Simulation summary

Compound, Space group, System, experiment, Theory, Remark, Result
EuGaGe, P6_3/mmc, -, -, GGA-PBEsol, -, density of states within about 0.4 eV of the Fermi level 2.085 states/eV per atom; spin polarisation near the Fermi level 85.86 %; largest spin moment on one atom 6.535 μB
Zn2TiO4, P4_322, -1.5% biaxial strain in the (001) plane, unstrained Zn2TiO4 (P4322): volume = 10.81 Å³/atom (diffraction), rigid-ion Morse (force field), -, volume 10.5 Å³ per atom
NbSn2S6, C2/m, -, -, MS-PBEl, -, density of states within about 0.2 eV of the Fermi level 0.205 states/eV per atom
Ta3NbRu3Co, Amm2, +4.5% shear strain between [100] and [001], -, AM05, "doubtful: the average over energy may be far from the value at the Fermi level itself, and can even change the other way", density of states within about 0.2 eV of the Fermi level 0.885 states/eV per atom
Rb2IrBr5, P4/mmm, -, -, r2SCAN meta-GGA, "doubtful: the cells may be in different spin or electronic states, so their differences needn't come from the stated change", density of states within about 0.2 eV of the Fermi level 0.669 states/eV per atom
LaCoGe, P4/nmm, no spin, -, HISS, -, density of states within about 0.4 eV of the Fermi level 0.508 states/eV per atom
Ir3AgCu4, Cm, -, -, SevenNet-0 (machine-learned potential), -, lowest optical phonon at the zone centre (negative if imaginary) 42.22 cm⁻¹
La4PSbAs2, Cmmm, -1.5% biaxial strain in the (001) plane, -, TM, -, density of states within about 0.2 eV of the Fermi level 0.110 states/eV per atom
CdGa4Sb4S, R3m, -, -, MACE-MPA-0 (machine-learned potential), -, elastic constant C44 19.65 GPa; Poisson's ratio (Hill average) 0.295; longitudinal speed of sound in a polycrystal 3.885 km/s; transverse speed of sound in a polycrystal 2.096 km/s; elastic Debye temperature 226.3 K
Y2Si2Se7, C2/m, -, -, GGA-PBEsol, doubtful, mean electronic relative permittivity 8.787; long-wavelength refractive index (mean over directions) 2.964
cubic perovskite AgTaO3, -, on the lattice of KTaO3, -, GGA-PBEsol, -, hole mass (harmonic mean over directions) 1.618 m_e; shear modulus (Hill average) 87.51 GPa; Young's modulus (Hill average) 228.7 GPa; elastic constant C11 404.4 GPa; elastic constant C12 93.68 GPa
SrNi2Sn2, I4/mmm, -, -, r²SCAN+rVV10, -, density of states within about 0.2 eV of the Fermi level 0.614 states/eV per atom